1. Pb3 S2 Se1 (Immm), +0.75% uniaxial strain parallel to [100]: PBEsol lattice parameter a 4.250 Å, lattice constant b 5.976 Å, lattice parameter c 12.61 Å, mass per unit volume 7.933 g/cm³, mean nearest-neighbour distance 2.959 Å, shortest Pb–X distance (X in the first shell) 2.949 Å
2. Al4 Ir1 Ni1 Pt2 (Pmm2): PBEsol lattice parameter a 2.961 Å, lattice constant b 4.270 Å, lattice parameter c 8.547 Å, mass per unit volume 11.51 g/cm³, mean nearest-neighbour distance 2.549 Å
3. Cu2 In1 O4 Sc1 (C2/m), (100)-plane biaxial strain: +3.6%: PBEsol lattice parameter a 11.34 Å, lattice constant b 3.374 Å, lattice parameter c 5.874 Å, mass per unit volume 5.265 g/cm³, mean nearest-neighbour distance 1.905 Å, shortest O–X distance (X in the first shell) 1.811 Å
4. C1 Mo2 P3 Ru2 (P3m1), (0001)-plane biaxial strain: +1.5%: r2SCAN lattice parameter a 3.266 Å, lattice parameter c 11.65 Å, mass per unit volume 7.703 g/cm³, mean nearest-neighbour distance 2.345 Å, shortest Ru–X distance (X in the first shell) 2.312 Å, maximum first-shell bond length around ruthenium 2.385 Å
5. LiCuZr4Sb6 (I-42m), -3% uniaxial strain along [110]: PBEsol lattice parameter a 5.491 Å, lattice parameter c 17.19 Å, mass per unit volume 7.481 g/cm³, mean nearest-neighbour distance 2.847 Å, shortest Li–X distance (X in the first shell) 2.747 Å, maximum first-shell bond length around lithium 3.066 Å
6. C1 Hf3 N3 Ti1 (P4mm), (110)-plane biaxial strain: -2%: r2SCAN lattice parameter a 3.162 Å, lattice parameter c 8.786 Å, mass per unit volume 12.05 g/cm³, mean nearest-neighbour distance 2.145 Å, shortest C–X distance (X in the first shell) 2.112 Å, maximum first-shell bond length around carbon 2.268 Å
7. Co1 Ga3 Lu8 (P63mc): PBE lattice parameter a 9.790 Å, lattice parameter c 6.774 Å
8. Al1 O6 Si2 (C222), (001)-plane biaxial strain: -3%: PBEsol lattice parameter a 4.944 Å, lattice constant b 8.918 Å, lattice parameter c 6.033 Å, mass per unit volume 2.237 g/cm³, mean nearest-neighbour distance 1.622 Å, shortest O–X distance (X in the first shell) 1.605 Å
9. Ag2 Hf1 O4 Pb1 (P-3m1): PBEsol lattice parameter a 3.438 Å, lattice parameter c 12.49 Å, mass per unit volume 8.641 g/cm³, mean nearest-neighbour distance 2.094 Å
10. delafossite AgTaN2 (R-3m), (0001)-plane biaxial strain: +2%: r2SCAN lattice parameter a 3.205 Å, lattice parameter c 18.73 Å, mass per unit volume 9.473 g/cm³, mean nearest-neighbour distance 2.101 Å, shortest Ag–X distance (X in the first shell) 2.096 Å, maximum first-shell bond length around silver 2.096 Å [experiment: unstrained AgTaN2 (R-3m): a = 3.141, c = 18.81 Å (powder)]
11. Al1 Ga2 N3 (P3m1), (0001)-plane biaxial strain: +1.5%: PBEsol lattice parameter a 3.199 Å, lattice parameter c 7.671 Å, mass per unit volume 5.090 g/cm³, mean nearest-neighbour distance 1.929 Å, shortest Ga–X distance (X in the first shell) 1.948 Å, maximum first-shell bond length around gallium 1.962 Å
12. Ga1 In2 N3 (Imm2): PBEsol lattice parameter a 3.394 Å, lattice constant b 10.24 Å, lattice parameter c 4.839 Å, mass per unit volume 6.744 g/cm³, mean nearest-neighbour distance 2.019 Å
13. Cd1 Pb1 Se1 Te1 (R3m), +1.6% uniaxial strain parallel to [0001]: r2SCAN lattice parameter a 4.304 Å, lattice parameter c 21.55 Å, mass per unit volume 7.581 g/cm³, mean nearest-neighbour distance 2.989 Å, shortest Se–X distance (X in the first shell) 2.870 Å, avg. transverse strain ε_T -0.529 %
14. C2 Si1 Ta1 (P3m1), (0001)-plane biaxial strain: +3%: PBEsol lattice parameter a 3.310 Å, lattice parameter c 15.93 Å, mass per unit volume 7.681 g/cm³, mean nearest-neighbour distance 1.971 Å, shortest C–X distance (X in the first shell) 1.872 Å, maximum first-shell bond length around carbon 2.120 Å
15. Hf1 Nb2 O8 Zr1 (P2/m): PBE lattice parameter a 6.179 Å, lattice constant b 3.568 Å, lattice parameter c 6.193 Å, mass per unit volume 7.523 g/cm³, mean nearest-neighbour distance 2.173 Å, conventional unit cell angle β 109.4 degrees
16. Li3VO4 (Pmn21), at 6 GPa: PBEsol lattice parameter a 6.185 Å, lattice constant b 5.315 Å, lattice parameter c 4.736 Å, mass per unit volume 2.896 g/cm³, mean nearest-neighbour distance 1.779 Å, shortest V–X distance (X in the first shell) 1.705 Å [experiment: Li3VO4 (Pmn21): a = 6.326, b = 5.446, c = 4.947 Å (diffraction, on the paper's own axes)]
17. ordered InSe0.5S0.5, two-dimensional crystal, uniaxially strained by +4.8% along a shortest lattice vector: PBE lattice parameter a 4.180 Å, lattice constant b 20.42 Å, mean nearest-neighbour distance 2.594 Å, thickness between the outermost atoms 5.437 Å, shortest Se–X distance (X in the first shell) 2.659 Å, maximum first-shell bond length around selenium 2.693 Å
18. As3 I3 P2 Ti2 (Cm), +1.5% uniaxial strain parallel to [010]: PBE+D3(BJ) lattice parameter a 6.889 Å, lattice constant b 11.27 Å, lattice parameter c 6.549 Å, mass per unit volume 5.192 g/cm³, mean nearest-neighbour distance 2.445 Å, shortest As–X distance (X in the first shell) 2.245 Å
19. Si4 Ta1 Ti2 V1 (Pmm2), at p = 12 GPa: PBEsol lattice parameter a 3.412 Å, lattice constant b 7.432 Å, lattice parameter c 4.195 Å, mass per unit volume 6.869 g/cm³, mean nearest-neighbour distance 2.513 Å, shortest Si–X distance (X in the first shell) 2.500 Å
20. I1 Mg1 N1 Zn1 (R3m), at p = 8 GPa: PBE lattice parameter a 3.433 Å, lattice parameter c 18.62 Å, mass per unit volume 6.045 g/cm³, mean nearest-neighbour distance 2.361 Å, shortest Zn–X distance (X in the first shell) 2.157 Å, maximum first-shell bond length around zinc 2.157 Å
21. As1 Cr1 Mg1 (Pnma): PBE lattice parameter a 6.931 Å, lattice constant b 3.982 Å, lattice parameter c 7.500 Å
22. Bi1 Hf2 K1 O6 (Amm2), at p = 15 GPa: PBEsol lattice parameter a 8.040 Å, lattice constant b 5.613 Å, lattice parameter c 5.675 Å, mass per unit volume 9.089 g/cm³, mean nearest-neighbour distance 2.085 Å, shortest Hf–X distance (X in the first shell) 1.967 Å
23. Fe2 K2 Nb4 O13 (C2/m): PBE+U lattice parameter a 16.54 Å, lattice constant b 3.951 Å, lattice parameter c 9.640 Å, conventional unit cell angle β 100.3 degrees
24. Li2MgMn3O8 (R-3m), -1.6% biaxial strain in the (0001) plane: PBE lattice parameter a 5.683 Å, lattice parameter c 14.79 Å, mass per unit volume 3.987 g/cm³, mean nearest-neighbour distance 1.916 Å, shortest Mg–X distance (X in the first shell) 2.059 Å, maximum first-shell bond length around magnesium 2.059 Å
25. As3 Rb1 Zn4 (P4/mmm), -0.8% uniaxial strain parallel to [110]: PBEsol lattice parameter a 4.123 Å, lattice parameter c 10.23 Å, mass per unit volume 5.463 g/cm³, mean nearest-neighbour distance 2.639 Å, shortest Zn–X distance (X in the first shell) 2.485 Å, maximum first-shell bond length around zinc 3.230 Å [experiment: unstrained As3 Rb1 Zn4 (P4/mmm): a = 4.171, c = 10.355 Å (200 K, diffraction)]
26. Mg4 S5 Se3 Zn4 (R3m), (0001)-plane biaxial strain: -3%: PBEsol lattice parameter a 3.834 Å, lattice parameter c 79.91 Å, mass per unit volume 3.701 g/cm³, mean nearest-neighbour distance 2.371 Å, shortest S–X distance (X in the first shell) 2.302 Å, maximum first-shell bond length around sulfur 2.443 Å
27. Co7 Er4 Ga6 (Im-3m): PBE lattice parameter a 8.142 Å
28. Sr3V4In (I4/mcm): PBE lattice parameter a 8.613 Å, lattice parameter c 12.71 Å
29. NbW2 (Fmmm), +2.4% biaxial strain in the (001) plane: PBE lattice parameter a 3.286 Å, lattice constant b 4.660 Å, lattice parameter c 13.39 Å, mass per unit volume 14.92 g/cm³, mean nearest-neighbour distance 2.742 Å, shortest Nb–X distance (X in the first shell) 2.801 Å
30. cubic potassium metatantalate: PBEsol lattice parameter a 3.991 Å, mass per unit volume 7.002 g/cm³, mean nearest-neighbour distance 2.161 Å, shortest K–X distance (X in the first shell) 2.822 Å, maximum first-shell bond length around potassium 2.822 Å [experiment: a = 3.989 Å (single crystal), density = 7.013 g/cm³ (perovskite type, X-ray cell volume)]
31. Ge1 Ir3 Si2 Ti3 (P-6), (0001)-plane biaxial strain: -2%: PBEsol lattice parameter a 6.202 Å, lattice parameter c 3.826 Å, mass per unit volume 11.06 g/cm³, mean nearest-neighbour distance 2.459 Å, shortest Si–X distance (X in the first shell) 2.339 Å, maximum first-shell bond length around silicon 2.637 Å
32. PbCdTe2 (R-3m), +2.4% uniaxial strain along [0001]: r2SCAN lattice parameter a 4.426 Å, lattice parameter c 22.37 Å, mass per unit volume 7.545 g/cm³, mean nearest-neighbour distance 3.117 Å, shortest Te–X distance (X in the first shell) 3.069 Å, maximum first-shell bond length around tellurium 3.263 Å